DFT results

formula & symmetry & case & method & remark & result & measured \\
\hline
AlCu3 & - & (111) film, about 8 Å thick, with Fe for the outermost Al & revPBE & - & spin polarisation in the vicinity of the Fermi level -38.47 %; largest local magnetic moment (spin contribution) 3.009 μB & - \\
HfZr₂CN₂(101̄0) surface & P3̄m1 & 8.4 Å film & GGA-PBEsol & - & density of states within about 0.2 eV of the Fermi energy 0.345 states/eV per atom & - \\
AgAu3In4N4I4 & C2 & - & PBE+D3(BJ) & - & formation energy per atom 0.1 eV per atom & - \\
TlGaS2 & P3m1 & sheet, 4 layers & DFT-LDA & doubtful & WF 6.7 eV & - \\
SnPtS₄ & P2/m & sheet, 3 layers & HSE06@PBE & - & valence band maximum below the vacuum level 6.5 eV & - \\
Zr₃CN₂ & P3̄m1 & - & GGA-PBE & - & density of states within about 0.4 eV of the Fermi energy 0.283 states/eV per atom & - \\
MoNbO₄ & P4̄2₁m & - & GGA-PBE & - & density of states within about 0.4 eV of the Fermi energy 0.417 states/eV per atom & - \\
SnSiGe2 & C2/m & (001) surface, 21.3 Å film, hydrogen-capped & GGA-PBE & - & valence band maximum below the vacuum level 4.4 eV & - \\
alpha-CTa2 & P-3m1 & (11-20) surface, 7.7 Å film & PET-OMAD-S (machine-learned potential) & - & γ_surf 3.6 J/m² & - \\
YScN2 & Cm & neutral Sc-on-Y antisite (site 3 of 3), 36-atom cell, from the pure elements & GGA-PBEsol & - & formation enthalpy -0.4 eV & - \\
AlTaO4 & C2/m & (100) surface, 5.8 Å film & r²SCAN & - & γ_surf 0.8 J/m² & - \\
PdNiSi₂ & - & (010) film, about 12 Å thick (on the ordered crystal's own axes), with Ir for the outermost Pd & GGA-PBEsol & - & density of states within about 0.2 eV of the Fermi energy 0.392 states/eV per atom & - \\
SrIn2P2 & P63/mmc & neutral Li interstitial, 30-atom cell, from the pure elements & GGA-PBE & - & formation enthalpy 0.1 eV & - \\
Mg₂Zn₃S₅(112̄0) surface & R3m & 7.7 Å film & r²SCAN & - & E_vac − E_CBM 3.0 eV & - \\
CdSnGe₂Te₂ & R3m & - & rev-vdW-DF2 & - & density of states within about 0.4 eV of the Fermi energy 0.285 states/eV per atom & - \\
TiTaRu₂ & P4/mmm & - & GGA-PBEsol & doubtful: it includes the strain energy of another functional's geometry & formation energy per atom -0.5 eV per atom & - \\
Ba₂TiZrO₆ & P4/mmm & - & r²SCAN & - & computed E_gap 2.2 eV & Ba2TiZrO6 (alloy, Pm-3m): band gap = 3.3 eV (diffuse reflectance) \\
GaAl₂AsSb₂ & Imm2 & - & r2SCAN+D3(BJ) & - & harmonic average of the effective mass of holes over crystal directions 0.167 m₀ & - \\
Ge₂AsP & - & sheet & rSCAN & - & computed E_gap 1.8 eV & - \\
Mo₂SeTe₃ & P3m1 & As_Se defect, 1 in 4 & PBE+D3(BJ) & - & energy of substitution 1.1 eV & - \\
Cd₃HgTe₄(0 1 0) surface & Cm & 4.6 Å film & DFT-LDA & doubtful: it includes the strain energy of another functional's geometry & γ_surf 0.3 J/m² & - \\
VSb2 & I4/mcm & (101) surface, 8.4 Å film & r²SCAN & - & WF 4.2 eV & - \\
Hf3Sb & P63/mmc & (0001) surface, 10.3 Å film & GGA-PBE & - & γ_surf 1.1 J/m² & - \\
rocksalt SnP & - & Al_Sn defect, 1 in 16 & r²SCAN & - & density of states within about 0.4 eV of the Fermi energy 0.300 states/eV per atom & - \\